Calculated properties

Hg₃Se₄Tl₂ (space group C2/c, monoclinic) by PBE0 → calculated Eg (direct) 2.90 eV [experiment: optical gap = 1.57 eV (at an unstated temperature)]
Ni3TeO6 (space group R3), on the r2SCAN+U structure by B3LYP → calculated Eg (direct) 3.61 eV [experiment: optical gap = 2.6 eV (roughly, the onset of strong interband transitions, at 4.2 and 300 K, from optical transmittance, on a single crystal)]
Mo₄O₁₅Y₂ (space group P2₁/c, monoclinic), on the r2SCAN structure by an optimally tuned hybrid with spin-orbit coupling → calculated Eg (direct) 5.79 eV
PbB₄O₇ (lead tetraborate) (space group Pmn2₁, orthorhombic) by HSEsol → calculated Eg (direct) 6.23 eV
EuMg2Sb2 (space group P-3m1), on the r2SCAN+rVV10 structure by r²SCAN0 → calculated Eg (direct) 2.72 eV
orthorhombic palladium disulfide (space group Pbca, orthorhombic) by r²SCAN+D4 → calculated Eg (direct) 1.07 eV
Cu₃KS₂ (space group C2/m, monoclinic) by PBE0 → calculated Eg (direct) 2.26 eV [experiment: band gap = 1.46 eV (powder, UV-vis absorption)]
Br₉Rb₃Sb₂ (space group P-3m1, trigonal), on the r2SCAN+rVV10 structure by DD-RSH-CAM with spin-orbit coupling → calculated Eg (direct) 2.97 eV [experiment: optical gap = 2.48 eV]
Ge₃Ru₂ (space group P-4c2, tetragonal) by LDA → calculated Eg (direct) 0.34 eV [experiment: band gap = 0.34 eV (high-temperature, thermal gap)]
sillenite-type Bi₁₂O₂₀Ti, on the r2SCAN structure by mBJ → calculated Eg (direct) 3.84 eV
Pb4FeSb6S14 (space group P21/c) by HSE06+D3 (remark: D3 may have made this false) → calculated Eg (direct) 1.69 eV
alpha-molybdenum trioxide (space group Pnma, orthorhombic), on the r2SCAN+rVV10 structure by G0W0@HSE06 → calculated Eg (direct) 5.01 eV [experiment: MoO3 (orthorhombic alpha-MoO3, Pnma): smallest direct gap = 3.2 eV (nanostructure, diffuse reflectance spectroscopy)]
Cs2HgSn3S8 (space group P212121), on the r2SCAN+rVV10 structure by B3LYP (remark: it relaxed far from the starting structure) → calculated Eg (direct) 2.88 eV [experiment: band gap = 2.72 eV (orthorhombic)]
1T-zirconium disulfide by B3LYP (remark: it relaxed far from the starting structure) → calculated Eg (direct) 2.97 eV
B3 magnesium sulfide, on the r2SCAN structure by G0W0@PBE → calculated Eg (direct) 5.20 eV
rock-salt calcium selenide by r2SCAN → calculated Eg (direct) 3.45 eV [experiment: smallest direct gap = 4.9 eV (NaCl structure, 2 K, at X)]
B₆BrK₃O₁₀ (space group R3m, rhombohedral), on the r2SCAN structure by mTASK → calculated Eg (direct) 9.37 eV
CsCuS₆ (space group P-1, triclinic) by PBE0 → calculated Eg (direct) 3.16 eV [experiment: band gap = 2.2 eV]
cotunnite (lead chloride) (space group Pnma, orthorhombic) by BLYP → calculated Eg (direct) 3.58 eV [experiment: band gap = 4.86 eV (probably a direct gap, at an unstated temperature, from optical spectra, on microcrystals embedded in NaCl)]
marcasite-type RuP2 (space group Pnnm), on the r2SCAN structure by G0W0@r²SCAN → calculated Eg (direct) 1.38 eV
ferroelectric tin thiohypodiphosphate, on the r2SCAN structure by LC-ωPBE → calculated Eg (direct) 7.38 eV
orthorhombic lanthanum gallate (space group Pnma, orthorhombic) by HSE06+D3 → calculated Eg (direct) 5.84 eV [experiment: band gap = 4.4 eV (orthorhombic perovskite)]
bismuthinite (Bi2S3) (space group Pnma), on the r2SCAN+rVV10 structure by HSE06 with spin-orbit coupling → calculated Eg (direct) 1.48 eV [experiment: Bi2S3 (Pnma): smallest direct gap = 1.7 eV (electrodeposited film)]
GdN (gadolinium nitride) (space group Fm-3m, cubic) by PBE0 → calculated Eg (direct) 1.05 eV [experiment: GdN (rock salt, ferromagnetic, Fm-3m): smallest direct gap = 0.9 eV (film, nanostructure, 6 K, Fourier transform optical transmission)]
rutile titanium dioxide (space group P4₂/mnm, tetragonal), on the r2SCAN structure by LAK → calculated Eg (direct) 2.33 eV [experiment: smallest direct gap = 3.2 eV (rutile)]
fluorite-type mercuric fluoride by B3LYP → calculated Eg (direct) 3.06 eV
Li₂O₆TeW (space group P2₁/c, monoclinic) by HSEsol → calculated Eg (direct) 4.85 eV
CsErSe₃Zn (space group Cmcm, orthorhombic), on the r2SCAN+rVV10 structure by TASK (remark: 4f levels left out) → calculated Eg (direct) 3.58 eV [experiment: optical gap = 2.56 eV (for the face normal to the 10.9 Å axis, at an unstated temperature, by optical absorption, on a single crystal)]
brunogeierite (iron orthogermanate) by HSE06 → calculated Eg (direct) 2.15 eV [experiment: optical gap = 2.3 eV (spinel, single crystal, approximate, optical absorption edge)]
Ga₂S₅Sn₂ (space group Pna2₁, orthorhombic) by HSE06+D3 → calculated Eg (direct) 2.10 eV
hexagonal yttrium orthoaluminate by MS2 → calculated Eg (direct) 4.31 eV
K3SmGa3B12S12I (space group P6322) by r²SCAN+D4 (remark: 4f levels left out) → calculated Eg (direct) 2.79 eV [experiment: optical gap = 2.35 eV (diffuse reflectance)]